Calculated properties

tetragonal CHN, external pressure of 2 GPa; LDA; calculated smallest direct gap 5.480 eV
AlN in F-43m, at 3 GPa; r²SCAN; calculated smallest direct gap 5.028 eV [observed: AlN (F-43m): smallest direct gap = 5.93 eV (film, spectroscopic ellipsometry)]
AlGaPAs in Pmm2; WC; calculated smallest direct gap 1.374 eV
C₁₄H₁₈Ag₂Cl₄N₂ in C2/m, biaxially strained by -1.5% in the (001) plane; HISS; calculated smallest direct gap 1.851 eV
cubic trihafnium tetranitride, biaxially strained by -3% in the (110) plane; QSGW; calculated smallest direct gap 1.988 eV [observed: unstrained Hf3N4 (I-43d): band gap = 2.05 eV (soft X-ray absorption and emission spectroscopy)]
SrPbH2O2ClBr in P3m1; HSE06; calculated smallest direct gap 4.809 eV; hole mass (harmonic mean over directions) 1.764 m_e
Al₂Sc₂B₃N₇ in Imm2; vdW-DF-C09; calculated smallest direct gap 1.327 eV
ordered Hg₀.₂Mg₀.₈S in I-4, ε_[110] = +1.5%, uniaxial; HSE12; calculated smallest direct gap 3.740 eV
Hg₃BeSe₃Te in Amm2; HSE06; calculated smallest direct gap 0.316 eV; hole mass (harmonic mean over directions) 0.106 m_e
Ag4C4N4Te3S in Pm; Hartree-Fock; calculated smallest direct gap 8.500 eV
N in C2221, at 1 GPa; M06-SX; calculated smallest direct gap 10.29 eV; median energy of the optical transitions 14.70 eV [observed: N2 (Pa-3): optical gap = 8.5 eV (film, 6 K, VUV absorption)]
ordered Ba₀.₅Sr₀.₅O in P-6m2, ε_[11-20] = +2%, uniaxial; PBEsol; calculated smallest direct gap 2.825 eV